Calculated properties

| formula | symmetry | system | functional | remark | result | expt. |
|---|---|---|---|---|---|---|
| Ge3Si | P3m1, #156 | -1% [0001] uniaxial strain | PBEsol | - | unit cell dimension a 3.953 Å; lattice parameter c 6.443 Å; mass per unit volume 4.685 g/cc; mean nearest-neighbour (NN) spacing 2.407 Å; shortest Si–X distance (X in the first shell) 2.396 Å; longest Si–neighbour distance in the first coordination sphere 2.408 Å | - |
| SnSiO4 | Cmmm, #65 | - | PBE | without LO-TO splitting | highest phonon wavenumber at q = 0 (without LO–TO splitting) 802 cm⁻¹ | - |
| In2GaP2Sb | Imm2, #44 | - | r2SCAN | without LO-TO splitting | highest phonon wavenumber at q = 0 (without LO–TO splitting) 346 cm⁻¹ | - |
| Pt3NiSi4 | Pm, #6 | +2% biaxial strain parallel to (010) | PET-OMat-S (machine-learned potential) | - | total energy per atom referenced to zero strain 6.185 meV per atom; average in-plane normal stress (+ tensile, − compressive) 3.276 GPa | - |
| Sr2ScNbO6 | P4/mmm, #123 | - | PBEsol | - | ΔE_f -3.2 eV/atom | - |
| AlBNAs | P3m1, #156 | - | LAK | doubtful: it includes the strain energy of another functional's geometry | ΔE_f 0.0 eV/atom | - |
| Ba2BiSbS6 | C2/m, #12 | - | SevenNet-0 (machine-learned potential) | without LO-TO splitting | highest phonon wavenumber at q = 0 (without LO–TO splitting) 308 cm⁻¹ | - |
| NbAg | Cmmm | - | PBEsol | - | volume per atom 17 Å3/atom | - |
| tiemannite (mercuric selenide) | - | +1.2% biaxial strain parallel to (111) | PBEsol | - | volume per atom 29 Å3/atom | unstrained HgSe (F-43m): volume 28.07 Å³/atom (diffraction) |
| hexagonal lanthanum(III) chloride | P6_3/m, #176 | -0.8% biaxial strain parallel to (0001) | LDA | - | total energy per atom referenced to zero strain 0.502 meV per atom; average in-plane normal stress (+ tensile, − compressive) -0.397 GPa | - |
| TaNbAsBi | Imm2, #44 | pressure: 7.5 GPa | PBE | - | volume per atom 19 Å3/atom | - |
| thallous bromide (TlBr) | - | nanosheet | PBE | - | unit cell dimension a 4.743 Å; mean nearest-neighbour (NN) spacing 3.140 Å; height difference Δz between the highest and lowest atoms 3.328 Å; shortest Br–X distance (X in the first shell) 3.140 Å; longest Br–neighbour distance in the first coordination sphere 3.359 Å | - |
| HfWC2 | Fd-3m, #227 | - | PW91 | doubtful: it includes the strain energy of another functional's geometry | energy relative to the ordered R-3m structure 9.942 meV per atom | - |
| RuCuAl | F-43m | -1.5% biaxial strain in the (111) plane | PET-MAD-S 1.6 (machine-learned potential) | - | volume per atom 15 Å3/atom | - |
| Zr6CuZn | Pm-3 | - | PBEsol | - | mass per unit volume 7.180 g/cc; mean nearest-neighbour (NN) spacing 2.761 Å; unit cell dimension a 5.388 Å; average Cu-site bond length (12 nearest neighbors) 3.008 Å | - |
| GdPt2In7 | I4/mmm | - | PBE+U | - | ΔE_f -0.5 eV/atom | - |